Calculated properties

Ni7Pd2 in P-31m
functional: GGA-PBEsol
volume per atom: 11.5 Å³/atom

tetragonal SeO$_2$ in No. 135, 3 GPa
functional: PET-OMat-S+D3(BJ) (machine-learned potential)
volume per atom: 13.7 Å³/atom
measured: SeO2 (P42/mbc) at ambient pressure: volume = 14.65 Å³/atom (173 K, diffraction)

triclinic Bi$_9$Se$_4$S$_2$ in No. 2
functional: PET-OMAD-S (machine-learned potential)
volume per atom: 28.4 Å³/atom

orthorhombic Hf$_5$Pd in No. 65, +1% uniaxial strain parallel to [100]
functional: vdW-DF2
volume per atom: 22.2 Å³/atom

tetragonal AlGa$_2$ in No. 139
functional: GGA-PBEsol
volume per atom: 17.1 Å³/atom

hexagonal Nb$_2$Cr$_3$N$_5$ in No. 187
functional: r²SCAN
volume per atom: 9.2 Å³/atom

orthorhombic ordered Sn$_{0.75}$Ge$_{0.25}$O$_2$ in No. 71, biaxial ε$_∥$ = -0.8%, (001) plane
functional: rigid-ion Morse (force field)
volume per atom: 11.2 Å³/atom

orthorhombic ordered Ba$_{0.5}$Sr$_{0.5}$Se$_{0.75}$Te$_{0.25}$ in No. 47, biaxial ε$_∥$ = -1%, (001) plane
functional: r²SCAN
volume per atom: 35.4 Å³/atom